Simulation summary

| Formula | Space group | Method | Shear modulus G [GPa] | Modulus of elasticity [GPa] | expt. |
|---|---|---|---|---|---|
| MnFe$_2$Cl$_8$ | C2/m | r2SCAN+U+rVV10 | 6 | 16 | - |
| CaCu$_4$P$_2$ | P2$_1$/c | r2SCAN | 42 | 111 | - |
| Y$_3$Cu$_2$Ga$_9$ | Immm | r2SCAN | 51 | 127 | - |
| TmAu$_2$ | I4/mmm | r2SCAN | 46 | 123 | - |
| Pt$_4$Cu$_3$Ge | I4/mmm | r2SCAN | 63 | 171 | - |
| IrGeAs | P2$_1$/c | r2SCAN+rVV10 | 114 | 281 | - |
| Ti$_3$GeO$_8$ | P2/m | r2SCAN | 126 | 321 | - |
| InZr4S8 | R-3m | r2SCAN | 20 | 46 | - |
| Hg$_2$TeO$_5$ | Pna2$_1$ | r2SCAN+rVV10 | 38 | 101 | - |
| Ti2SnC MAX phase | P63/mmc | r2SCAN | 100 | 245 | shear modulus 83.9 GPa, Young's modulus 207.4 GPa |
| Ca$_3$Ga$_2$Si$_2$ | Immm | r2SCAN | 42 | 100 | - |
| Hf3GeN | Cmcm | r2SCAN+rVV10 | 105 | 265 | - |
| SmMn$_2$ | Cmcm | r2SCAN | 36 | 88 | - |
| CsNdZnTe3 | Cmcm | r2SCAN | 9.7 | 24.9 | - |
| Sr$_3$In$_2$ | I4/mmm | r2SCAN+rVV10 | 16 | 38 | - |
| Sc$_5$MgZn$_6$ | Immm | r2SCAN | 47 | 118 | - |
| Cu2CoSiO5 | P21 | r2SCAN+U | 40 | 109 | - |
| Fe6Ga2Al | C2/m | r2SCAN | 57 | 152 | - |
| Mn$_2$CrI$_4$Br$_2$ | C2/m | r2SCAN | 7 | 19 | - |
| Li$_2$ZnSiTe$_4$ | I$\bar{4}$ | r2SCAN+rVV10 | 14 | 36 | - |
| Mn$_2$Co | Cmcm | r2SCAN | 83 | 202 | - |
| V$_8$O | P4$_2$/mnm | r2SCAN+rVV10 | 73 | 196 | - |
| Rb4Fe2O5 | C2/c | r2SCAN+U | 16 | 42 | - |
| T2-MgAl$_2$C$_2$ | - | r2SCAN+rVV10 | 103 | 249 | - |